DFT results

Crystal	Space group	Case	Theory	Result	measured
TaReSe3Te	P3m1	-	DFT-PBE	electronic DOS in a window of about ±0.2 eV centered on the Fermi energy 0.807 states/eV per atom; maximum spin magnetic moment on a single atom 0.000 Bohr magnetons	-
MoNiCuAl	Pmmm	+1% equibiaxial strain in (001), other strain components zero	DFT-PBEsol	electronic DOS in a window of about ±0.2 eV centered on the Fermi energy 1.061 states/eV per atom; Fermi velocity averaged over the Fermi surface 2.496 10⁵ m/s; strain-induced change in total energy 3.275 meV atom⁻¹; average in-plane stress (tensile positive) 4.029 GPa	-
C15 ScAl2	-	under 2.5 GPa	DFT-PBE	theoretical band gap 0.0 eV	ScAl2 (C15 (Cu2Mg type), Fd-3m) at ambient pressure: band gap = 0 eV (a metal, no gap)
CdSb	Pbca	+1.5% biaxial strain in the (001) plane	MACE-MPA-0+D3(BJ) (machine-learned potential)	mean atomic volume 29 A^3/atom	unstrained CdSb (Pbca): volume = 28.46 Å³/atom (diffraction)